DFT results

Task: estimate the a hybrid's calculation of manganese's light (HSE06 ΔSCF on r²SCAN+U's structure, scaled to measurement) result for ordered CsMg0.5Cd0.5F3 [Fm-3m].
Answer: Mn²⁺ photoluminescence (PL) energy 2.25 eV

Task: estimate the r2SCAN result for the (01-12) ordered K1.75Li0.25Pb2O3 surface [R3].
Answer: surface formation energy 0.45 J/m^2

Task: estimate the PBEsol result for La2Y3Ni10Rh2 [Imm2].
Answer: average volume per atom 15.9 Å³ per atom

Q: What does r2SCAN give for the (001) BaIr2Ga4Ge surface [I4/mcm]?
A: The work function Φ is 2.57 eV.

Q: What does PBEsol give for Li24NiZn7P4 [P3m1]?
A: The shear modulus is 29 GPa and the elastic modulus is 70 GPa.

Task: estimate the r2SCAN result for V2W2O11 [Pbam] (face: (0 0 1)).
Answer: surface area fraction of the dominant form on the equilibrium crystal shape 52 %, Wulff shape flatness 1.05 and equilibrium crystal shape (ECS) sphericity Ψ 0.83

Q: What does r2SCAN give for Ba5Ru4O15 [R-3m]?
A: The density is 6.60 g/cm3, the energy above the convex hull of competing phases is -14 meV per atom and the cohesive energy is 5.32 eV atom⁻¹.

Task: estimate the r2SCAN result for the (112) surface of FeNi6Al [P4/mmm].
Answer: H2O adsorption energy ΔE_ads in the molecular state from r2SCAN -0.46 eV

Q: What does r²SCAN+rVV10 give for Tl2Zn5Te6 [Pm]?
A: The calculated minimum direct band gap is 1.21 eV.

Task: estimate the r²SCAN+rVV10 result for Cs2HfSe3 [Cmcm].
Answer: shear modulus 10 GPa and elastic modulus 26 GPa

Task: estimate the r2SCAN result for the (10-11) surface of nickeline (NiAs) [P63/mmc] (without spin polarization).
Answer: work function Φ 4.92 eV

Task: estimate the r2SCAN result for Zr20Sb12N3I [P-31m].
Answer: K0 111 GPa

Task: estimate the r2SCAN result for the (11-24) EuAl3 surface [P63/mmc].
Answer: surface formation energy 0.97 J/m^2

Q: What does RPBE give for the (010) surface of Na26Li2Mg24RhBi25 [P2] (remark: relaxed again to a volume 8% larger than its try's)?
A: The RPBE-calculated adsorption energy E_ads for CO is -1.97 eV.

Task: estimate the r2SCAN result for Hf5Nb13Sn8C12 [P2/m] (without spin polarization).
Answer: average volume per atom 15.2 Å³ per atom

Q: What does HSE06 with spin-orbit coupling where it matters, at 300 K give for CdSiP2 [Pna21] (carriers: holes)?
A: The HSE06 hole DOS mass is 0.65 m_e.